## InPO4 in F-43m
MS-PBEl results
electron effective mass m*: 0.50 mₑ

## Mg2YPd3 in #123
GGA-PBEsol results
E_f: -0.73 eV atom⁻¹

## SiSn in Pmma
GGA-PBEsol results
mean atomic volume: 26.7 Å^3/atom

## 3R-LaCuO2, uniaxially strained by +2% along [11-20]
SCAN0 results
calculated band-gap energy: 4.74 eV

## NbGe in #194, at the lattice parameters of HfGe
HSE results
DOS within ~0.2 eV of EF: 0.898 states/eV per atom
mean carrier speed at the Fermi energy: 4.115 10⁵ m/s

## IrO2 in Pa-3
LDA results
mean atomic volume: 9.4 Å^3/atom
measured: IrO2 (P42/mnm): volume 10.68 Å³/atom (diffraction)

## Cd4SSe2Te in I-42m
r2SCAN+SOC results
remark: doubtful: it includes the strain energy of another functional's geometry
E_f: -0.72 eV atom⁻¹

## InAl4Sb5 in R3m
r²SCAN results
E_f: -0.25 eV atom⁻¹

## YPd2Al3 in #191, biaxially strained by +3% in the (10-10) plane
HISS results
remark: without LO-TO splitting
highest phonon wavenumber at q = 0 (without LO–TO splitting): 433 1/cm

## YNbO4 in Cmc21
GGA-PBEsol results
static dielectric constant: 36.4

## Sr2CdBi2 in Cmc21
HSE results
calculated band-gap energy: 0.46 eV

## Ba2PdLi in #160
AM05 results
remark: doubtful: it includes the strain energy of another functional's geometry
E_f: -0.24 eV atom⁻¹

## Zn3Ga3Si2TaO14 in #150
r2SCAN+D3(BJ) results
electron effective mass m*: 0.35 mₑ

## Pb2HfOS3 in #71
MS1 results
electron effective mass m*: 0.23 mₑ

## Ti3Pt2PdCu2Al in #38
r²SCAN results
DOS within ~0.2 eV of EF: 0.860 states/eV per atom

## Au4SnGe3As4 in #1
rev-vdW-DF2 results
remark: doubtful: it includes the strain energy of another functional's geometry
mixing energy relative to AuSnAs and AuGeAs in the C2 structure: 8.459 meV per atom